| formula | space group | theory | atomic volume [Å³ per atom] | experiment |
|---|---|---|---|---|
| Li2GeF6 | P42/mnm | r2SCAN+rVV10 | 9.9 | Li2GeF6 (P321): volume 10.48 Å³/atom (diffraction) |
| CdI2-type VCl2 | - | r2SCAN+U | 22.9 | - |
| LuYAg2Se4 | Imma | r2SCAN+rVV10 | 23.4 | - |
| CaEuSi2P4 | I-4, no. 82 | r2SCAN+rVV10 | 21.5 | - |
| CeB2C2 | Pbam, no. 55 | r2SCAN | 11.1 | CeB2C2 (P4/mbm): volume 11.19 Å³/atom (diffraction) |
| CaMoF6 | Fm-3m, no. 225 | HSE06 | 18.7 | - |
| A15 Nb3Bi | - | r2SCAN | 19.2 | - |
| HfS2Br2 | C2/m, no. 12 | r2SCAN+rVV10 | 25.9 | - |
| K2HgO2 | I4/mmm, no. 139 | r2SCAN | 21.2 | volume 21.47 Å³/atom (diffraction) |
| NaMnF4 | P21/c, no. 14 | PBE | 13.7 | volume 12.81 Å³/atom (diffraction) |
| YbCu2Si2 | I4/mmm | r2SCAN | 15.5 | - |
| RuRh2Pt | I-4m2, no. 119 | r2SCAN | 14.0 | - |
| KNaMo2O6 | Fm-3m, no. 225 | PBE | 12.1 | - |
| Eu2TeS | R-3m | PBE | 29.7 | - |
| Ba3Ni2O4(PO4)2 | C2/m | r2SCAN+U | 13.9 | - |
| RbCrICl2 | Pc | r2SCAN+U | 30.8 | - |
| EuCoAl3Si | Cmcm, no. 63 | r2SCAN | 17.0 | - |
| NO3Br | P21/m, no. 11 | r2SCAN+D4 | 17.0 | - |
| Pd2Sn4Bi3 | R-3m | r2SCAN | 26.8 | - |
| Co2O3 | R-3c | r2SCAN | 8.4 | - |
| Hf2TiO6 | C2/c, no. 15 | PBE | 11.7 | - |
| Co2Ga2Se2S3 | C2, no. 5 | r2SCAN | 21.3 | - |
| LiCuO2 | C2/m, no. 12 | r2SCAN | 9.3 | - |
| Li2In2SiS6 | Cc | r2SCANh | 22.2 | volume 21.87 Å³/atom (296 K, diffraction) |
| Mg3BrCl5 | P63cm, no. 185 | r2SCAN+rVV10 | 23.0 | - |
| LiBS3 | Aea2, no. 41 | r2SCAN | 20.0 | - |
| Cs2KOF | P-1 | r2SCAN | 28.1 | - |
| Ni2AlSi | P21, no. 4 | PBE | 11.8 | - |
| HfMoI2Br5 | Pc, no. 7 | r2SCAN+U+rVV10 | 36.5 | - |
| orthorhombic TiNiSi | Pnma, no. 62 | r2SCAN | 13.0 | volume 13.19 Å³/atom (diffraction) |
| Ca4IrO6 | R-3c, no. 167 | HSE06 | 12.8 | volume 12.59 Å³/atom (293 K, diffraction) |
| ZrTi2Cl6 | C2/m, no. 12 | r2SCAN+U+rVV10 | 22.9 | - |